Simulation summary

| Crystal | Space group | System | Theory | Volume [A^3/atom] | measured |
|---|---|---|---|---|---|
| cobalt palladium silicide (CoPdSi2) | No. 4 | +1% biaxial strain in the (100) plane | PBE | 13 | - |
| lithium bismuthate (LiBiO3) | No. 167 | -2% biaxial strain in the (0001) plane | PBEsol | 12 | - |
| Al3AsSb2 | No. 156 | -3% uniaxial strain along [11-20] | PBE | 27 | - |
| ordered VS0.25Se1.75 | No. 156 | - | PBE+D3(BJ) | 19 | - |
| tantalum carbide (TaC) | No. 194 | started as wurtzite | revPBE | 13 | TaC (Fm-3m): volume 11.04 Å³/atom (diffraction) |
| In3GaSe3S | No. 156 | +2.4% uniaxial strain along [11-20] | PBE+D3(BJ) | 28 | - |
| nickel cobalt telluride (NiCo2Te4) | No. 227 | - | PET-OMat-S (machine-learned potential) | 21 | - |
| FeCoPtNi intermetallic | No. 47 | -1.5% uniaxial strain along [010] | MACE-MPA-0 (machine-learned potential) | 13 | - |
| Sc2Ge2S5 | No. 164 | - | rev-vdW-DF2 | 21 | - |
| CoCuZnAl intermetallic | No. 99 | at 8 GPa | MACE-MPA-0 (machine-learned potential) | 12 | - |
| MoP | P-6m2 | - | PET-MAD-S 1.6 (machine-learned potential) | 14 | volume 14.35 Å³/atom (diffraction) |
| GeSi2O6 | No. 5 | +0.75% biaxial strain in the (001) plane | PET-OMat-S (machine-learned potential) | 14 | - |